Q: What does r2SCAN+rVV10 give for HfCuKTe3 in Cmcm, No. 63?
A: The V/N is 29 Å³/atom.

Q: What does RPBE give for the (001) surface of La3Pd4P4 in Immm (slab: large)?
A: The H adsorption energy (RPBE) is -0.185 eV.

Task: estimate the DFT-HSE06 result for ordered Mg0.75Zn0.25Te in I-42m, No. 121.
Answer: computed min. direct gap 2.98 eV

Q: What does DFT-r2SCAN give for the (11-22) surface of Zr5RuSb3 in P63/mcm?
A: The work function φ is 3.8 eV.

Task: estimate the r2SCAN+rVV10 result for Ho2Th in R-3m (remark: 4f moments left out).
Answer: total magnetic moment per atom 0.0 Bohr magnetons per atom

Q: What does DFT-r2SCAN give for Sc2Ge2O7 in P-1, No. 2?
A: The total magnetic moment per atom is 0.0 Bohr magnetons per atom.

Q: What does r2SCAN+rVV10 give for CrCuAs2S6 in C2, No. 5?
A: The modulus of rigidity (G) is 18 GPa and the Young modulus is 45 GPa.

Q: What does DFT-r2SCAN give for Ga4Rh2Sc5 (100) in Pbam, No. 55?
A: The surface energy γ is 1.5 J/m^2.

Task: estimate the r2SCAN+rVV10 result for the (010) surface of Rb2SnO2 in P-1.
Answer: surface energy γ 0.4 J/m^2

Task: estimate the r2SCAN+D4, with faces that a learned potential relaxed and DFT didn't result for Sb2AsSe2 in C2/m, No. 12.
Answer: energy of formation of a 5 nm nanocrystal based on surface slabs optimised with an ML potential instead of DFT -0.089 eV/atom

Q: What does DFT-r2SCAN give for Ni5Fe4 in P4/mmm, No. 123 (elements: metals)?
A: The lowest antisite pair formation energy is 0.16 eV.

Q: What does DFT-r2SCAN give for WYC2 (103) in Pnma, No. 62?
A: The work function φ is 3.4 eV.

Q: What does DFT-r2SCAN give for ordered Zr0.75Ti0.25Fe2 in R3m, No. 160?
A: The largest local moment is 2.53 μB, the saturation magnetization is 0.94 T and the magnitude of the spin polarisation of the Fermi-level density of states is 4 %.

Task: estimate the B3LYP result for Ga31O48B in R3, No. 146.
Answer: V/N 10 Å³/atom

Task: estimate the DFT-r2SCAN result for CuY2O4 in Cmce, No. 64.
Answer: computed min. direct gap 1.26 eV and computed band gap in the presence of spin-orbit coupling 0.72 eV

Q: What does DFT-r2SCAN give for LiGe2N3 in Cmc21, No. 36?
A: The mass density is 4.86 g/cm^3 and the energy of cohesion is 4.40 eV/atom.

Task: estimate the DFT-r2SCAN result for Be2Zr2Mg (100) in P4/mbm, No. 127.
Answer: surface energy γ 1.9 J/m^2

Task: estimate the r2SCAN+rVV10 result for AgAsSe (100) in Pnma, No. 62 (slab: large).
Answer: ΔE_ads(OH) with the XC functional of this run 0.84 eV, ΔE_ads(OOH) with the XC functional of this run 4.38 eV and OH adsorption energy minus OOH adsorption energy with the DFT functional chosen for this attempt -3.54 eV

Q: What does DFT-r2SCAN give for Ga24Si5CO48 (101) in P2/m, No. 10?
A: The surface energy γ is 1.1 J/m^2.

Task: estimate the RPBE result for Cd7Tb2 (0001) in P-3m1, No. 164 (remark: relaxed again to a volume 8% larger than its try's).
Answer: H adsorption energy (RPBE) 0.15 eV and OH adsorption energy (RPBE) -0.16 eV

Q: What does r2SCAN+rVV10 give for KBO2 in R-3c, No. 167?
A: The computed energy gap is 4.8 eV.

Task: estimate the DFT-r2SCAN result for TlBO3 in R-3c, No. 167.
Answer: modulus of rigidity (G) 45 GPa and Young modulus 122 GPa

Task: estimate the DFT-r2SCAN result for PtSi15B8P8 (221) in C2, No. 5.
Answer: surface energy γ 1.5 J/m^2

Q: What does DFT-r2SCAN give for Li in Fm-3m?
A: The V/N is 21 Å³/atom.
Experimentally, it has a volume of 21.35 Å³/atom (diffraction).